Computed values

* PbSrHf₂O₆ in Fm3̄m, cubic: GGA-PBEsol theoretical smallest direct gap 3.157 eV
* Ga₂BAs₃ in Imm2, orthorhombic: PBEsol+D3(BJ) theoretical smallest direct gap 0.640 eV
* CdSnO₂ in P4/nmm, tetragonal: HSEsol theoretical smallest direct gap 1.847 eV
* GaAlPAs in R3m, rhombohedral: HSE06@PBE theoretical smallest direct gap 2.116 eV
* θ-Al2O3 in C2/m, -1.5% biaxial strain in the (001) plane: HSE06@PBE theoretical smallest direct gap 7.029 eV; vs experiment: unstrained Al2O3 (corundum, R-3c): band gap = 9.1 eV (300 K, normal-incidence specular reflectance)
* HgCdSTe in P3m1, trigonal, uniaxial strain ∥ [112̄0]: +0.75%: PBE+D3(BJ) (remark: doubtful: the gap is so narrow that the bands may be crossed or inverted) theoretical smallest direct gap 0.040 eV
* B20 RuGe in P2₁3, cubic: HSE06@PBE theoretical smallest direct gap 0.314 eV; vs experiment: band gap = 0.15 eV (B20 cubic, ceramic, electrical resistivity)
* 2H-tin(IV) sulfide: r²SCAN theoretical smallest direct gap 2.178 eV; vs experiment: smallest direct gap = 2.88 eV (CdI2 type, single crystal, forbidden direct transitions, optical absorption)
* wurtzite GaN in P63mc: HSEsol theoretical smallest direct gap 2.883 eV; vs experiment: band gap = 3.3 eV (0 K, direct)
* ordered Sc₀.₇₅Al₀.₂₅N in C2/m, monoclinic, (001) in-plane biaxial strain of -1.6%: r²SCAN theoretical smallest direct gap 1.833 eV
* KYS₂ in R3̄m, rhombohedral, uniaxial strain ∥ [112̄0]: +1%: GGA-PBEsol theoretical smallest direct gap 2.886 eV
* ordered In₀.₇₅Al₀.₂₅P in P4̄3m, cubic: r²SCAN+D3(BJ)-ATM theoretical smallest direct gap 1.758 eV; vs experiment: In0.75Al0.25P (alloy, P63mc): band gap = 2.05 eV (nanostructure, 300 K, cathodoluminescence)
* Hg3SO6 in P3121, -1.2% biaxial strain in the (0001) plane: HSE06@PBE theoretical smallest direct gap 2.361 eV
* lead dichloride in P4₂/mnm, tetragonal: GGA-PBE theoretical smallest direct gap 3.133 eV; vs experiment: PbCl2 (orthorhombic, Pnma): band gap = 4.86 eV (5 K, from n=1 and n=2 excitons, assumed hydrogenic, exciton series)
* KLaZr₂O₆ in Pmm2, orthorhombic: GGA-PBEsol theoretical smallest direct gap 3.400 eV
* TiOSe in F-43m, on the lattice of ZrOSe: GGA-PBEsol (remark: doubtful: the gap is so narrow that the bands may be crossed or inverted) theoretical smallest direct gap 0.423 eV
* ordered Ge₀.₁₂₅Si₀.₈₇₅ in Amm2, orthorhombic, (100) in-plane biaxial strain of -1%: rSCAN theoretical smallest direct gap 0.658 eV
* boron thiophosphate in I222, orthorhombic, under biaxial strain of +3.6% in the (001) plane, other dimensions fixed: HSE06@PBE theoretical smallest direct gap 3.403 eV; vs experiment: unstrained BPS4 (alloy, Ibam): band gap = 3.3 eV (UV-vis-NIR spectroscopy)
* ordered Ge₀.₂₅Si₀.₇₅ in R3m, rhombohedral, under biaxial strain of +3% in the (0001) plane, other dimensions fixed: GGA-PBE theoretical smallest direct gap 0.503 eV
* Al5P2As2Sb in Imm2: GGA-PBEsol theoretical smallest direct gap 0.969 eV
* BaPbTi₂O₆ in I4mm, tetragonal, (110) in-plane biaxial strain of +2%: HSE (remark: doubtful: the k-points may have missed a band edge, or a crossing of bands) theoretical smallest direct gap 3.761 eV
* magnesium germanium nitride in R3m, rhombohedral: WC theoretical smallest direct gap 0.204 eV; vs experiment: MgGeN2 (Pna21): band gap = 4.28 eV (film, optical transmittance)
* zinc-blende ZnS in F4̄3m, cubic, [110]–[001] shear strain: +4.5%: r²SCAN theoretical smallest direct gap 2.575 eV; vs experiment: unstrained ZnS (sphalerite, F-43m): band gap = 3.7 eV (0 K)
* tantalum(V) oxide in Cmmm, orthorhombic: LDA theoretical smallest direct gap 2.733 eV; vs experiment: Ta2O5 (Amm2): band gap = 4.0 eV (powder, diffuse reflectance)